DFT results

| formula | symmetry | theory | volume per atom [A^3/atom] | experiment |
|---|---|---|---|---|
| Cu21W11Se2S42 | No. 5 | DFT (r2SCAN) | 22.6 | - |
| LiAl5Te8 | No. 5 | r2SCAN+rVV10 | 30.9 | - |
| Bi12MnGa11O48 | No. 65 | hybrid DFT (HSE06) | 11.7 | - |
| CsTi15B24Sb6 | No. 162 | r2SCAN+rVV10 | 12.8 | - |
| Gd2S3 | Pnma | hybrid DFT (HSE06) | 22.2 | volume = 22.06 Å³/atom (293 K, diffraction) |
| indium monotelluride-I | - | r2SCAN+rVV10 | 32.0 | InTe (Fm-3m): volume = 29.22 Å³/atom (diffraction) |
| CsSc6NiIr5Al2Te2 | No. 115 | DFT (r2SCAN) | 21.0 | - |
| CsInO2 | R-3m | DFT (r2SCAN) | 17.0 | - |
| Y3AlN | Pm-3m | DFT (r2SCAN) | 21.7 | - |
| KNaMnAs2O6 | No. 4 | r2SCAN+U | 16.9 | - |
| Nd2Zn2I | P63/mmc | r2SCAN+rVV10 | 26.6 | - |
| TlGaSe2-type thallium indium disulfide | - | hybrid DFT (HSE06) | 29.4 | TlInS2 (P63/mmc): volume = 23.63 Å³/atom (diffraction) |